First-principles data

1. Na2PdCl6 (No. 148): DFT-r2SCAN magnetic moment 0.00 μB per atom
2. LiMg4GaO6 (No. 151): DD-r2SCANH with spin-orbit coupling theoretical band gap 7.97 eV
3. NaNb2O4 (No. 25): DFT-r2SCAN volume 12.7 Å³ per atom
4. Ba2YbBiO6 (No. 148): DFT-r2SCAN (remark: the magnetic order is undecided) largest atomic moment 0.93 μB, magnetisation 0.00 T, lead of parallel spins over the best other order -1 meV per magnetic atom
5. NbFe3Al6 (No. 99): DFT-r2SCAN formation energy -0.22 eV per atom
6. La3V4O12 (Im-3): DFT-PBE magnetic moment 0.00 μB per atom
7. Sm3Lu3MoTe2 (Pnma): DFT-r2SCAN density 8.87 g/cm³, energy above competing phases 157 meV/atom, states at Fermi level 0.71 per eV per atom
8. CsK2Ag3Sb2 (No. 166): DFT-r2SCAN volume 32.8 Å³ per atom
9. Cs2InAsBr6 (No. 225): r2SCAN+rVV10 magnetic moment 0.00 μB per atom
10. ZnP2 (P41212): DFT-HSE06 magnetic moment 0.00 μB per atom
11. KNbSe2 (No. 194): HSE06+D3 theoretical least direct gap 1.66 eV, density 5.66 g/cm³, energy above competing phases -36 meV/atom
12. CsBaNb2S6 (No. 164): DFT-r2SCAN volume 25.6 Å³ per atom
13. Hf2MnSi2 (P4/mbm): DFT-r2SCAN largest atomic moment 3.17 μB, magnetisation 0.37 T, size of the spin polarisation at Fermi level 27 %, lead of parallel spins over the best other order 62 meV per magnetic atom
14. chalcopyrite BeSnAs2: DFT-r2SCAN volume 22.2 Å³ per atom
15. Pt5InAs (No. 123): DFT-PBE formation energy -0.22 eV per atom
16. Li2TiGeO5 (No. 39): DFT-r2SCAN magnetic moment 0.00 μB per atom
17. PbTcO3 (No. 74): DFT-r2SCAN largest atomic moment 1.52 μB, magnetisation 0.00 T, lead of parallel spins over the best other order -307 meV per magnetic atom
18. LaN2 (C2/c): DFT-PBE formation energy -0.87 eV per atom
19. SrEuCrNbO6 (No. 216): DFT-r2SCAN magnetic moment 0.40 μB per atom
20. SnS (No. 198): DFT-PBE volume 27.7 Å³ per atom; vs expt.: SnS (Pnma): volume = 24.31 Å³/atom (diffraction)
21. LaNb3WO12 (No. 6): DFT-r2SCAN formation energy -2.91 eV per atom
22. FeTaV2O8 (No. 44): r2SCAN+U density 6.17 g/cm³
23. cotunnite-type CaH2 (Pnma): r2SCAN+rVV10 density 2.00 g/cm³, energy above competing phases -365 meV/atom, cohesive energy 2.99 eV/atom; vs expt.: density = 1.9 g/cm³ (orthorhombic, calculated from unit cell), cohesive energy = 2.75 eV per atom
24. BaTa2WSe6 (No. 182): r2SCAN+rVV10 volume 25.1 Å³ per atom